Computed values

r2SCAN run on Zr2Zn (No. 139), (1 0 0) facet, 4.9 Å slab (remark: doubtful: it includes the strain energy of another functional's geometry) finished: E_surf = 1.82 J m-2
PBEsol run on ScInAlN3 (No. 156), neutral nitrogen self-interstitial, 24-site supercell, all Δμ = 0 relative to the elemental phases (remark: doubtful: it includes the strain energy of another functional's geometry) finished: defect formation enthalpy ΔHf = 2.84 eV
PBEsol run on CsK3IBr3 (Pm-3m), neutral K vacancy, 32-atom cell finished: calculated maximum bandgap in the neighbourhood of the Fermi energy = 4.187 eV, calculated E_gap (HOMO-LUMO) = 0.000 eV
PBEsol run on ordered Cd0.75Zn0.25Te0.75Se0.25 (No. 38) finished: effective mass of electrons = 0.06 m0
RPBE run on Ga2NAs (No. 156), (11-20) facet, 3.6 Å slab finished: CBM depth below vacuum = 3.11 eV
PBE run on Ba2MnO3 (No. 15), chromium-for-manganese substitution, on 1 of 4 sublattice sites (remark: not the ground state) finished: substitutional energy = 0.37 eV
PBEsol run on MnZn (No. 221), (1 1 0) facet, 8.3 Å slab finished: density of states N(E) averaged over approximately EF ± 0.2 eV = 0.925 states/eV per atom, spin polarisation in the vicinity of the Fermi level = -59.07 %, highest spin moment of any atom = 3.305 μB
PBEsol run on InSi26C27 (No. 216) (remark: doubtful: the moment doesn't fit the electron count, so bands are partly filled on this k-mesh) finished: calculated maximum bandgap in the neighbourhood of the Fermi energy = 0.996 eV, calculated E_gap (HOMO-LUMO) = 0.000 eV
PBE run on Hf2TiSnO8 (No. 3) finished: calculated maximum bandgap in the neighbourhood of the Fermi energy = 3.086 eV, calculated E_gap (HOMO-LUMO) = 3.086 eV
SevenNet-l3i5 (machine-learned potential) run on TiSnGe4O12 (No. 5) finished: transverse elastic wave velocity in the polycrystal = 3.158 km s⁻¹, ΘD (elastic) = 437.5 K
PBEsol run on ordered Hf0.8Zr0.2N (No. 12), neutral hydrogen interstitial, simulation box of 30 atoms finished: density of states N(E) averaged over approximately EF ± 0.4 eV = 0.290 states/eV per atom
r2SCAN run on TiFeB2 (Pmn21) (remark: not the ground state) finished: density of states N(E) averaged over approximately EF ± 0.2 eV = 0.343 states/eV per atom, spin polarisation in the vicinity of the Fermi level = 20.85 %, highest spin moment of any atom = 2.093 μB
LDA run on GaSe, two-dimensional crystal (remark: doubtful: it includes the strain energy of another functional's geometry) finished: ΔHf = -0.50 eV atom⁻¹
r2SCAN run on NbTi3O8 (Cmmm), neutral Ti vacancy (site 2 of 2), 24-atom cell finished: mean radial displacement of the defect's first coordination shell (positive outward) = 0.136 Å, largest displacement of a host atom = 0.186 Å
HSE06+D3(BJ) run on ordered In0.5Ga0.5Se0.75Te0.25, arsenic-for-selenium substitution (site 3 of 3) in a sheet, dopant: As, 8.33% finished: calculated maximum bandgap in the neighbourhood of the Fermi energy = 1.617 eV, calculated E_gap (HOMO-LUMO) = 0.315 eV, net magnetic moment of the simulation cell (spin only) = 1 μB, highest spin moment of any atom = 0.151 μB
PBEsol run on NiCuAl (P3m1), (11-20) surface, 5.3 Å film finished: workfunction = 4.31 eV
LDA run on M'-type YTaO4, (0 1 0) facet, 5.5 Å slab finished: CBM depth below vacuum = 3.27 eV
PBE run on GaP (No. 166), (0001) facet, 12.9 Å slab finished: E_surf = 1.39 J m-2; vs measured: GaP (F-43m): surface energy 2 J/m² (single crystal, (111) face, indentation bend fracture)
PBEsol run on Sr2NiTeO6 (I4/m), Ba substituting for Sr, 1 in 6 (remark: not the ground state) finished: a = 5.546 Å, length of lattice vector c = 8.077 Å, doped-site bond distance d_avg, averaged over the 8 nearest neighbours = 2.728 Å, lattice volume change on a per-atom basis = 1.229 %
HSE06+D3(BJ) run on Li2VAlO4 (No. 59), (1 0 0) facet, 10.1 Å slab finished: calculated energy band gap = 2.99 eV
BLYP run on rock-salt CdS (Fm-3m), neutral S vacancy, 32-atom cell, Cd-rich (remark: doubtful: it includes the strain energy of another functional's geometry) finished: defect formation enthalpy ΔHf = 0.92 eV
PBE run on HfGe2N4 (No. 160), neutral hafnium vacancy defect (6-fold site), simulation box of 28 atoms finished: net magnetic moment of the simulation cell (spin only) = 0.003 μB, highest spin moment of any atom = 0.000 μB
r2SCAN run on CdSnAs2 (No. 166) finished: volume per atom = 22.8 Å3/atom
LDA run on B2 NiAl, (1 1 0) facet, 12.3 Å slab finished: workfunction = 4.84 eV; vs measured: work function 4.81 eV (CsCl structure (B2), (110) face, photoemission low-energy cutoff)